Simulation summary

Task: estimate the r²SCAN result for the (111) surface of MoRh6Sn (P4/mmm).
Answer: surface energy 2.30 J/m²

Q: What does r²SCAN give for a (1 0 3) slab of Zr3C2N (Immm)?
A: The work function is 3.07 eV.

Q: What does HSE06 give for Ga4GeSb2Te (I-4)?
A: The calculated least direct gap is 0.89 eV and the calculated band gap with spin-orbit coupling is 0.68 eV.

Q: What does DD-r²SCANH with spin-orbit coupling give for rubidium platinum sulfide (RbPt2S3) (R-3m)?
A: The calculated band gap is 2.27 eV.

Task: estimate the r²SCAN result for lithium gallium molybdenum oxide (LiGaMo2O8) (P-1).
Answer: volume 13.0 Å³ per atom
When it is measured, the volume is 12.93 Å³/atom (293 K, diffraction).

Q: What does HSE06 give for chalcopyrite MgGeAs2?
A: The energy of the cheapest swap of two unlike atoms is 1.29 eV.

Task: estimate the r²SCAN result for zinc beryllium sulfide (ZnBeS2) (I-42d).
Answer: density 3.42 g/cm³, energy above competing phases 13 meV/atom and cohesive energy 3.88 eV/atom

Q: What does G0W0 with spin-orbit coupling give for rubidium magnesium sulfide (Rb2Mg2S3) (C2/m)?
A: The calculated band gap is 4.37 eV.

Task: estimate the r²SCAN result for a (2 2 1) slab of LaPt2Zn4 intermetallic (P42/mnm).
Answer: surface energy 1.19 J/m²

Task: estimate the r²SCAN result for BaCdP (C2/m).
Answer: formation energy -0.88 eV per atom

Q: What does an optimally tuned hybrid (PBE-based, with a spin-orbit correction) give for Ag2MgSiS4 (Pc)?
A: The calculated excess of the least direct gap over the band gap, by the optimally tuned hybrid is 0.11 eV.

Task: estimate the r²SCAN result for Sc2Rh5Sn intermetallic (Pbam).
Answer: formation energy -0.81 eV per atom